Calculated properties

CHGNet 0.3.0 (machine-learned potential) predicts that RuO2 [P42/mnm] (+1% uniaxial strain along [100]) has a V/N of 10.8 A^3/atom. When unstrained RuO2 (P42/mnm) is measured, the volume is 10.45 Å³/atom (diffraction).
SCAN+rVV10 predicts that ZnIn2TiO6 [R3] (uniaxial strain ε = -1.5% along [0001]) has a V/N of 11.4 A^3/atom.
PET-OMAD-S (machine-learned potential) gives Ba2LaTaO6 [C2/m] a V/N of 16.1 A^3/atom.
r²SCAN gives LiAgCdSiSe3Te [P1] a V/N of 26.2 A^3/atom.
PET-MAD-S 1.6 (machine-learned potential) predicts that Hf2TaIrO8 [Cmm2] has a V/N of 11.9 A^3/atom.
GGA-PBEsol predicts that InGaS2Se [Cm] (+1.5% biaxial strain parallel to (001)) has a V/N of 24.7 A^3/atom.
GGA-PBEsol gives BaInFeF6 [P3m1] a V/N of 14.7 A^3/atom.
r²SCAN predicts that rhombohedral KNbO3 [R3m] has a V/N of 13.0 A^3/atom. Experiment gives KNbO3 (P4mm) a volume of 12.98 Å³/atom (diffraction).